DFT results

At the OFR2 level, VFe in Fd-3m shows an atomic volume of 12 A^3/atom. In experiments on VFe (Pm-3m), the volume is 12.32 Å³/atom (diffraction).